Crystal; Space group; System; Method; Remark; Result; expt.
Ag2Pt; -; (10-11) slab, film thickness ~11 Å, {511}-oriented with respect to the parent cubic axes, Pd in place of the outermost Ag; GGA-PBEsol; -; "mean distance to the closest neighbouring atom 2.719 Å; distance between the outermost atomic planes 10.55 Å; separation between a replacement atom and the closest atom in the rest of the thin film 2.672 Å"; -
trigonal CoCl3; P-31m, trigonal; 2D sheet, 3-layer slab; rVV10; -; energy of cleavage 0.29 J/m^2; -
rhombohedral Al2ZnBa(11-20) slab; R-3m, rhombohedral; 6.5 Å slab; GGA-PBEsol; -; E_surf 0.71 J/m^2; -
monoclinic Cu2Li2TeO6; C2/m, monoclinic; Cd_{Li}, 1 of 8 replaced; GGA-PBEsol; -; "theoretical largest spacing between adjacent energy levels near the Fermi level 0.632 eV; theoretical gap between the highest occupied and lowest unoccupied levels 0.000 eV"; -
BaCoRhGe2; I-4m2; (100) surface, 8.1 Å film; GGA-PBEsol; -; near-Fermi-level density of states (DOS, window half-width ≈ 0.2 eV) 0.626 states/eV per atom; -
tetragonal ZnHg2Te3; I-4m2, tetragonal; -; HSE; -; ΔE_f -0.38 eV atom⁻¹; -
cubic VLiRb2F6; Fm-3m, cubic; -; HSE03; -; maximum local spin moment 1.867 Bohr magnetons; -
trigonal Pu2O2S(10-11) slab; P-3m1, trigonal; 8.8 Å slab; TASK; -; maximum local spin moment 5.259 Bohr magnetons; -
cubic SnNiIn; F-43m, cubic; Co_{Ni}, 1 of 8 replaced; GGA-PBEsol; -; near-Fermi-level density of states (DOS, window half-width ≈ 0.4 eV) 0.429 states/eV per atom; -
tetragonal In2PtRhBa(100) slab; P4/nmm, tetragonal; 7.0 Å slab; HISS+SOC; -; electron work function 3.59 eV; -
tetragonal Ba2Ca2SbBiS; I4mm, tetragonal; -; SevenNet-0 (machine-learned potential); -; lowest zone-centre optic mode frequency (negative when imaginary) 34.95 1/cm; -
α-GaCuO2; -; -; PBEsol+D3(BJ); -; theoretical band-gap energy 0.95 eV; band gap 2.55 eV (powder, optical absorption)
monoclinic CuAu4; C2/m, monoclinic; -; r²SCAN; -; near-Fermi-level density of states (DOS, window half-width ≈ 0.4 eV) 0.273 states/eV per atom; -
hexagonal AlCo6Mo; P-6m2, hexagonal; Ni_{Co} (site 2 of 2), 1 of 18 replaced; HSE; doubtful: it includes the strain energy of another functional's geometry; ΔE_sub -0.78 eV; -
tetragonal CoZrHfSi2; I-4m2, tetragonal; -; GGA-PBEsol; -; "second-order elastic constant C13 114.8 GPa; second-order elastic constant C33 242.9 GPa; second-order elastic constant C44 25.30 GPa; maximum local spin moment 0.777 Bohr magnetons; Poisson's ratio (Voigt–Reuss–Hill average) 0.382; longitudinal acoustic velocity (polycrystalline average) 5.031 km s⁻¹"; -
tetragonal MnSrP; P4/nmm, tetragonal; Cr_{Mn}, 1 of 8 replaced; SevenNet-0 (machine-learned potential); -; ΔE_sub 0.26 eV; -
tetragonal Hg2AgBSe4; I-4, tetragonal; -; r²SCAN; -; ΔE_f -0.17 eV atom⁻¹; -
tetragonal Al5PtCo2Ru2; P4mm, tetragonal; neutral Vac_{Al} (site 2 of 5), 40-site supercell; r²SCAN; -; "near-Fermi-level density of states (DOS, window half-width ≈ 0.4 eV) 0.522 states/eV per atom; spin polarization P close to the Fermi level -5.28 %; maximum local spin moment 0.533 Bohr magnetons"; -
YPdBC; P4/nmm; -; GGA-PBEsol; -; "near-Fermi-level density of states (DOS, window half-width ≈ 0.2 eV) 0.201 states/eV per atom; G_Hill 83.70 GPa; E_Hill 215.2 GPa; second-order elastic constant C11 255.9 GPa; second-order elastic constant C12 121.0 GPa; second-order elastic constant C13 112.0 GPa"; -
CaMgCu; P21/c; -; GGA-PBEsol; -; volume 22.4 A^3/atom; -
monoclinic BiYO4(001) slab; P2/c, monoclinic; 10.9 Å slab; HISS; -; VBM depth below vacuum 9.08 eV; -
rhombohedral SnCd18Se17; R3m, rhombohedral; -; SOGGA; doubtful: the moment doesn't fit the electron count, so bands are partly filled on this k-mesh; maximum local spin moment 0.513 Bohr magnetons; -
monoclinic Sn3GeSSe7; Cm, monoclinic; -; r2SCAN+D3(BJ); -; volume 25.0 A^3/atom; -
monoclinic Zn2Si2PSb3; C2, monoclinic; -; PBEsol+D3(BJ); -; average electron effective mass 0.20 mₑ; -
Sr3MgY3S8; R-3m; Se substituting for S (6-fold site), 1 in 16; GGA-PBEsol; -; near-Fermi-level density of states (DOS, window half-width ≈ 0.4 eV) 0.187 states/eV per atom; -
Sr2Cu4GeP3; P-4m2; neutral Cu vacancy (site 2 of 3), 40-atom cell; r²SCAN; -; "mean radial displacement of the defect's first coordination shell (positive outward) 0.049 Å; largest atomic shift in the host crystal 0.104 Å"; -
monoclinic AuPdBa4(001) slab; C2/c, monoclinic; 6.4 Å slab; r²SCAN; -; "mean distance to the closest neighbouring atom 3.115 Å; separation of the film's two opposite outermost atomic planes 3.285 Å; minimum nearest-neighbour distance 3.059 Å"; -
orthorhombic In3Sc4N7; Immm, orthorhombic; -; LDA; -; "theoretical largest spacing between adjacent energy levels near the Fermi level 1.289 eV; theoretical gap between the highest occupied and lowest unoccupied levels 1.289 eV"; -
tetragonal BaBr2F8; I-4, tetragonal; O_{F} (site 2 of 4), 1 of 32 replaced; MS1; -; "net spin magnetic moment per cell 1 Bohr magnetons; maximum local spin moment 0.497 Bohr magnetons"; -
orthorhombic TiZrSi4; Pmma, orthorhombic; -; r²SCAN; -; "a-axis lattice constant 3.620 Å; unit cell dimension b 3.609 Å; lattice parameter c 14.19 Å; density 4.503 g/cc; mean distance to the closest neighbouring atom 2.531 Å; minimum nearest-neighbour distance 2.365 Å"; -
Cs2Ga2AsPO; Cm; -; GGA-PBEsol; -; ΔE_f -0.86 eV atom⁻¹; -
BaCrP2O7; P-1; neutral O vacancy (site 3 of 7), 44-atom cell, from the pure elements; HSE; -; E_form 4.23 eV; -